DFT results

Crystal & Space group & System & Functional & Remark & ω$_{max}$(Γ) [cm⁻¹] & measured \\
\hline
Na3LuBrCl5 & P1 & - & PBEsol & without LO-TO splitting & 265 & - \\
KMgCuS2 & P2/c & at 1.5 GPa & r2SCAN & without LO-TO splitting & 422 & - \\
La$_{2}$CrMoO$_{8}$ & C2 & - & PBEsol & without LO-TO splitting & 814 & - \\
ZrNbSn & I4/mmm & - & r2SCAN & without LO-TO splitting & 239 & - \\
BaGaInS$_{4}$ & P4/nbm & - & r2SCAN & without LO-TO splitting & 371 & - \\
InVO4 & F-43m & - & SevenNet-0 (machine-learned potential) & without LO-TO splitting & 940 & InVO4 (Cmcm): highest zone-centre phonon 918 cm⁻¹ (Raman) \\
SO$_{2}$ (sulfur dioxide) & Pmc2$_{1}$ & - & r2SCAN+D3(BJ) & without LO-TO splitting & 1243 & SO2 (Aea2): highest zone-centre phonon 1322 cm⁻¹ (infrared absorption) \\
ordered Cd$_{0.375}$Hg$_{0.25}$Zn$_{0.375}$S & P3m1 & -3% biaxial strain in the (0001) plane, other dimensions held & PBEsol & without LO-TO splitting & 361 & - \\